DFT results

r2SCAN meta-GGA gives Al6WO12 (R-3) (at 4 GPa) a calculated bandgap of 3.6 eV.
HSE06 hybrid DFT predicts that gamma-molybdenum monocarbide (P-6m2) (+3% isotropic strain within the (10-10) plane) has an electronic density of states near the Fermi level (within about 0.2 eV) of 0.157 states/eV per atom, an average Fermi velocity of 5.936 10⁵ m/s, a total energy per atom referenced to zero strain of 45.36 meV/atom and an average in-plane stress (tensile positive) of 23.55 GPa.
PET-OMat-S (machine-learned potential) predicts that Ag4 I5 Li1 (R-3m) has a volume of 29 A^3/atom.
HSE06 hybrid DFT gives Al1 N2 Ti7 (Fm-3m) (remark: doubtful: it includes the strain energy of another functional's geometry) an enthalpy of formation of -0.9 eV/atom.
PET-OMat-S (machine-learned potential) predicts that Ga3VO7 (R3m) (+2% biaxial strain in the (11-20) plane, other dimensions held) has a total energy per atom referenced to zero strain of 9.001 meV/atom and an average in-plane stress (tensile positive) of 5.563 GPa.
M06-SX predicts that Ag2 Cd1 Ge1 Se2 Te2 (C2) (ε_[010] = +1%, uniaxial) has a calculated E<sub>g</sub>^dir of 0.848 eV.
r2SCAN meta-GGA predicts that ordered Cd<sub>0.8</sub>Zn<sub>0.2</sub>S<sub>0.2</sub>Te<sub>0.8</sub> (Cm) has an enthalpy of formation of -0.6 eV/atom.
DFT (PBEsol) gives I4 In1 Na1 Rb2 (P2/m) (remark: doubtful) a hole effective mass (harmonic mean over directions) of 0.996 m_0.
r2SCAN meta-GGA predicts that Lu1 Ni2 Si2 (I4/mmm) (under uniaxial strain of +2% in the [100] direction, other dimensions fixed) (remark: without LO-TO splitting) has a highest phonon wavenumber at q = 0 (without LO–TO splitting) of 415 cm^-1.
PET-OMat-S (machine-learned potential) predicts that C3 Hf1 Ta2 V3 (P3m1) has a G<sub>VRH</sub> of 83.98 GPa, a polycrystalline Young's modulus (Hill) of 221.2 GPa, an elastic constant C<sub>11</sub> of 374.2 GPa, an elastic constant C<sub>12</sub> of 111.5 GPa, an elastic constant C<sub>13</sub> of 116.4 GPa and an elastic constant C<sub>33</sub> of 373.4 GPa.
DFT (PBEsol) predicts that B2 AuMg (Pm-3m) has an enthalpy of formation of -0.6 eV/atom.
DFT-LDA predicts that Cs1 Cu4 P3 (R-3m) has an enthalpy of formation of -0.1 eV/atom.
DFT (PBEsol) gives Cu<sub>3</sub>Sb (copper(I) antimonide) (P6<sub>3</sub>/mmc) a volume of 14 A^3/atom.
PBE0-1/3+SOC gives Al3 Ga1 In3 P7 (R3m) a calculated bandgap of 3.0 eV.
DFT (PBEsol) predicts that Al1 Ga5 N6 (Cmmm) (+1% isotropic strain within the (001) plane) has a total energy per atom referenced to zero strain of 2.092 meV/atom and an average in-plane stress (tensile positive) of 3.551 GPa.
DFT (PBEsol) predicts that Ti2AlN (P63/mmc) has an electrical resistivity at 300 K of 18 uOhm cm. As measured, it has a resistivity of 25 μΩ cm (ceramic).
PET-OMat-S (machine-learned potential) predicts that ordered Sn<sub>0.4</sub>Si<sub>0.2</sub>Ge<sub>0.4</sub> (Cm) has an enthalpy of formation of 0.1 eV/atom.
r2SCAN+rVV10 predicts that Li2CdSnSe2Te2 (C2) has a volume of 29 A^3/atom.
HISS predicts that ordered ZnSnS<sub>1.5</sub>Se<sub>0.5</sub> (Cm) has a volume of 25 A^3/atom.
optPBE-vdW gives Cl1 H1 N2 Sr4 (R-3m) a lowest Γ-point phonon frequency excluding acoustic modes (imaginary reported as negative) of 42.86 cm^-1.
DFT (PBEsol) gives Al1 F6 La1 (Fm-3m) a total (electronic + ionic) dielectric constant of 6.
DFT (PBEsol) predicts that RbFeSe2 (C2/c) (+0.8% biaxial strain in the (010) plane) has a Γ-point frequency of the computational cell's topmost phonon branch of 307.9 cm^-1, a maximum spin magnetic moment on a single atom of 2.773 Bohr magnetons, a total energy per atom referenced to zero strain of 0.619 meV/atom and an average in-plane stress (tensile positive) of 0.440 GPa. In the lab, unstrained RbFeSe2 (C2/c) shows an ordered moment of 2.66 μB (powder, for Fe, neutron diffraction).
r2SCAN meta-GGA predicts that rhombohedral aluminium carbide (remark: without LO-TO splitting) has a highest phonon wavenumber at q = 0 (without LO–TO splitting) of 884 cm^-1. Experiment gives it a highest zone-centre phonon of 864 cm⁻¹ (the highest of six Raman-active modes, at room temperature, by Raman spectroscopy, on a powder).
PET-OMat-S (machine-learned potential) predicts that Rh5 W3 (Amm2) has an enthalpy of formation of -0.2 eV/atom.
SCAN+rVV10 predicts that MgIrZn (I4mm) has a volume of 14 A^3/atom.
SevenNet-l3i5 (machine-learned potential) gives ordered Hg<sub>0.4</sub>Zn<sub>0.6</sub>S (R3m) a G<sub>VRH</sub> of 20.09 GPa, a polycrystalline Young's modulus (Hill) of 54.14 GPa, an elastic constant C<sub>11</sub> of 83.36 GPa, an elastic constant C<sub>12</sub> of 47.01 GPa, an elastic constant C<sub>13</sub> of 40.61 GPa and an elastic constant C<sub>33</sub> of 111.4 GPa.
MACE-MPA-0 (machine-learned potential) gives Na2 Rb2 S3 Se1 Zr1 (P1) a volume of 36 A^3/atom.
DFT-LDA predicts that CsCl-type ScRu has an electronic density of states near the Fermi level (within about 0.4 eV) of 0.858 states/eV per atom.
DFT (PBEsol) predicts that Si4 Ta1 Ti1 (Amm2) has an electrical resistivity at 300 K of 31 uOhm cm.
r2SCAN meta-GGA predicts that Ge1 Sc2 (P6<sub>3</sub>/mmc) has an enthalpy of formation of -0.7 eV/atom.
rVV10 gives In2Te5(I) (Cc) an enthalpy of formation of -0.2 eV/atom. Experiment gives In2Te5 (phase not stated) a formation enthalpy of -45.8 kcal/mol (298 K).
PET-OMat-S (machine-learned potential) predicts that Ge1 Ir1 Pd1 Si1 (Pmn2<sub>1</sub>) has a G<sub>VRH</sub> of 72.71 GPa, a polycrystalline Young's modulus (Hill) of 190.6 GPa, a Poisson's ratio (Voigt–Reuss–Hill average) of 0.310, a longitudinal sound velocity v<sub>l</sub> (polycrystalline) of 4.977 km/s, a polycrystalline transverse sound velocity of 2.610 km/s and an elastic Debye temperature θ<sub>D</sub> of 348.3 K.